DFT results

clinocervantite (diantimony tetroxide)
functional: HSE06@PBE
calculated bandgap energy: 3.3 eV
expt.: SbO2 (Pna21): band gap 3.26 eV (powder, UV-vis absorption at room temperature)

wurtzite Si0.5Ge0.5, 2 GPa
functional: GW (G0W0@PBEsol)
calculated minimum direct band gap: 1.137 eV

trigonal Co5Pt3SiGe3 in P3m1
functional: DFT (PBEsol)
average DOS within approximately ±0.4 eV of the Fermi level: 0.796 states/eV per atom
DOS spin polarization near EF: -15.32 %
highest spin magnetic moment among all atomic sites: 0.654 μB

monoclinic AuH4BiO4 in P2/m
functional: HSE06 hybrid DFT
calculated bandgap energy: 3.3 eV

hexagonal ordered NaMg0.5Cd0.5 in P63/mmc
functional: DFT-LDA
average DOS within approximately ±0.2 eV of the Fermi level: 0.503 states/eV per atom
Hill shear modulus: 6.56 GPa
isotropic Young's modulus in the Voigt–Reuss–Hill (VRH) scheme: 17.90 GPa
single-crystal elastic constant C11: 36.31 GPa
single-crystal elastic constant C12: 24.18 GPa
single-crystal elastic constant C13: 13.89 GPa

tetragonal LiCaSb (lithium calcium antimonide) in P4/nmm
functional: r2SCAN meta-GGA
V/N: 25 A^3/atom

MgHgSe2 in R3m, at 4.5 GPa
functional: PBEsol+U
directionally averaged hole effective mass (harmonic mean): 0.138 m_0

orthorhombic Sr3PbF8 (strontium lead fluoride) in Cmmm
functional: PET-MAD-S 1.6 (machine-learned potential)
heat of formation: -3.9 eV atom⁻¹

B2 cobalt aluminide, 3 GPa
functional: r2SCAN meta-GGA
average DOS within approximately ±0.2 eV of the Fermi level: 0.337 states/eV per atom
average Fermi velocity: 2.989 10⁵ m/s

W2MoO9 in Cmmm
functional: DFT (PBE)
lattice parameter a: 7.460 Å
cell length b: 12.89 Å
lattice constant c: 3.829 Å
density ρ: 5.480 g cm⁻³
nearest-neighbor distance averaged over all atoms: 1.915 Å
minimum first-shell distance around W: 1.915 Å

rutile SnO2 in P42/mnm, +1.5% uniaxial strain along [100]
functional: DFT (PBE)
calculated minimum direct band gap: 1.041 eV
expt.: unstrained SnO2 (rutile, P42/mnm): band gap 3.7 eV

TaFeGe in P-62m
functional: r2SCAN meta-GGA
average DOS within approximately ±0.2 eV of the Fermi level: 0.655 states/eV per atom
DOS spin polarization near EF: -17.64 %
highest spin magnetic moment among all atomic sites: 2.051 μB